Calculated properties

| Crystal | Space group | Case | Theory | Remark | Volume [Å³ per atom] | measured |
|---|---|---|---|---|---|---|
| Mg2Zr2Mn | I4/mmm | -2% uniaxial strain along [110] | CHGNet 0.3.0 (machine-learned potential) | - | 20.5 | - |
| L12 TiNi3 | Pm-3m | - | PET-OMat-S (machine-learned potential) | - | 11.7 | TiNi3 (P63/mmc): volume = 11.67 Å³/atom (diffraction) |
| RbAgCdS2 | P2/c | - | r²SCAN | - | 27.1 | - |
| Ti2CoPd2Si4 | P-3m1 | - | r2SCAN+rVV10 | - | 15.3 | - |
| Sc2InAgSe4 | P2/m | - | PBEsol | - | 22.6 | - |
| cubic germanium(II) telluride | Fm-3m | at 4 GPa | HSE06 | doubtful: the result may have an error that comes from the set-up or the analysis | 25.3 | GeTe (Fm-3m) at ambient pressure: volume = 27.27 Å³/atom (diffraction) |
| MgRhNiIn | F-43m | - | PET-OMat-S (machine-learned potential) | - | 15.5 | - |
| Pb2ScBiO6 | Fm-3m | - | TPSS | - | 14.4 | - |
| CaCuO2 | Cmmm | at 4 GPa | PBEsol | - | 11.2 | - |
| Ti6C5S | C2/m | at 6 GPa | PBEsol | - | 10.4 | - |
| KPbTa2O6 | Fm-3m | - | SevenNet-0 (machine-learned potential) | - | 13.4 | - |
| Mg2Ni3Si | R-3m | -1% uniaxial strain along [0001] | PBEsol | - | 12.8 | - |
| Al5As2Sb3 | R3m | - | PET-MAD-S 1.6 (machine-learned potential) | - | 26.8 | - |
| Rb2PbCd2Se4 | C2/m | at 2 GPa | LDA | - | 27.2 | - |
| RuH3 | Pm-3m | - | WC | - | 5.5 | - |
| CoAu4Ni2Cu | P4mm | - | optPBE-vdW | - | 14.8 | - |
| BaMg2P2O8 | P-3 | -2% biaxial strain in the (0001) plane | PBEsol | - | 14.9 | - |
| NaHf2Cl6 | P-31m | - | PET-OMat-S (machine-learned potential) | - | 24.8 | - |
| Pt3Mn4 | R3 | - | r²SCAN | not the ground state | 15.2 | - |
| GeI3 | R-3 | - | r2SCAN+D3(BJ) | - | 42.8 | - |
| C2H4P4 | Cc | at 1.5 GPa | r2SCAN+D3(BJ) | - | 14.4 | - |
| ZrMoSi2C4 | P3m1 | P3m1 order with 10% unlike pairs | PBEsol | - | 12.2 | - |
| orthorhombic SiS2 | Ibam | -4.5% biaxial strain in the (010) plane | SevenNet-0+D3(BJ) (machine-learned potential) | - | 22.6 | unstrained SiS2 (Ibam): volume = 24.96 Å³/atom (diffraction) |
| Ta3Mn7FeAl | P3m1 | - | r²SCAN | - | 13.1 | - |
| TiZrV2Se8 | P2/m | at 1 GPa | r2SCAN+D3(BJ) | - | 21.4 | - |
| LiMgCoPb | F-43m | - | AM05 | - | 15.8 | - |
| VNbMoRu3 | P4mm | - | PBEsol | - | 14.4 | - |
| EuAgSF | P4/nmm | - | PBEsol | - | 17.4 | - |
| Au6Sn5 | C2/c | +0.75% biaxial strain in the (001) plane | PET-OMat-S (machine-learned potential) | - | 23.5 | - |
| Nb3Si2 | P4/mbm | at 15 GPa | MACE-MPA-0 (machine-learned potential) | - | 14.9 | - |
| TiAg2Al | Fm-3m | - | PBEsol | - | 16.1 | - |
| RbCoS2 | R-3m | - | PET-OMat-S (machine-learned potential) | - | 19.7 | - |